First-principles data

- CoCuSi4 in R-3m, (11-20) surface, 5.8 Å film: PBEsol WF 5.00 eV
- V2H (divanadium hydride) in I4_1/amd, neutral vanadium-site vacancy, supercell size: 24 atoms: AM05 density of electronic states g(E) within roughly 0.4 eV on either side of the Fermi level 0.769 states/eV per atom
- (110)-oriented zinc-blende SiGe surface in F-43m, slab thickness 3.9 Å, H-passivated: PBEsol electron affinity (EA) 2.89 eV
- ScNaO2 in R-3m, Zn incorporated on the Na sublattice, (0001)-oriented, in-plane biaxial strain of +4.5%, 1 of 7 sites doped: PBEsol substitution energy E_sub 3.25 eV
- Al2Ag2Se3S in C2: PBEsol enthalpy of formation -0.61 eV/atom
- (11-20)-oriented Sn2GeSeTe2 surface in P3m1, 8.7 Å slab: PBE VBM depth below vacuum 4.72 eV
- Al7GaTe2Se2S4, sheet: r2SCAN VBM depth below vacuum 5.63 eV
- CoNi2 in P-3m1, (0001) surface, 6.0 Å film: LDA surface energy γ 2.82 J/m^2
- SnTiS4 in Imma: PET-OMat-S+D3(BJ) (machine-learned potential) V/N 21.0 Å^3/atom
- Hf2PtNiSn2 in R3m: PET-OMat-S (machine-learned potential) V/N 20.4 Å^3/atom
- GaMoMg14 in Amm2: PBEsol density of electronic states g(E) within roughly 0.4 eV on either side of the Fermi level 0.543 states/eV per atom
- (11-20)-oriented NiAs-type iron monotelluride surface, 8.0 Å slab: PBEsol mean nearest-neighbor separation 2.528 Å, slab thickness d between the centres of the outermost atoms 6.367 Å, minimum interatomic distance 2.491 Å
- Hg4Se3S in P-43m: Stillinger-Weber (force field) formation energy referenced to the F-43m phases of HgS and HgSe 2.590 meV/atom
- (010)-oriented NiPtGe2 surface in Pmc2_1, 6.1 Å slab: PBE mean nearest-neighbor separation 2.420 Å, slab thickness d between the centres of the outermost atoms 4.622 Å, minimum interatomic distance 2.404 Å
- Ni3W2Si Laves phase: PBE enthalpy of formation -0.30 eV/atom
- B2 AuMg in Pm-3m: PET-MAD-S 1.6 (machine-learned potential) V/N 17.6 Å^3/atom; vs experiment: volume 17.31 Å³/atom (diffraction)
- Cd3Zn2Mg3S8 in Pm: HSE06 (remark: doubtful: it includes the strain energy of another functional's geometry) formation energy referenced to the Pm phases of Mg3Zn5S8 and Mg3Cd5S8 5.761 meV/atom
- (11-20)-oriented In3NAs2 surface in P3m1, 6.0 Å slab: LDA surface energy γ 0.56 J/m^2
- AlScCl6 in R-3, Hg incorporated on the Al sublattice, 1/4 substitution: PW91 M_tot per cell 1 Bohr magnetons, maximum local spin moment 0.085 Bohr magnetons
- BiSbSe2Te in R3m: LDA (remark: doubtful: the gap is so narrow that the bands may be inverted) average electron effective mass 0.11 m_e
- tetragonal diiron arsenide in P4/nmm: BLYP density of electronic states g(E) within roughly 0.4 eV on either side of the Fermi level 0.953 states/eV per atom, spin polarization near the Fermi level -53.15 %, maximum local spin moment 2.492 Bohr magnetons; vs experiment: ordered moment 2.05 μB (for Fe, 290 K, Fe II site)
- (010)-oriented Nb2TaCN2 surface in Imm2, 8.8 Å slab: PET-OMat-S (machine-learned potential) surface energy γ 1.12 J/m^2
- 1T-titanium diselenide, two-dimensional (2D) nanosheet, 1 layer thick: PBEsol density of electronic states g(E) within roughly 0.2 eV on either side of the Fermi level 0.312 states/eV per atom
- ZrHf2C2N in P3m1, neutral Zr antisite on the Hf site (next to 3 C and 3 N), 24-atom supercell at +2.4% equibiaxial strain parallel to (0001), pure elements as reservoirs: PBE E_f 0.10 eV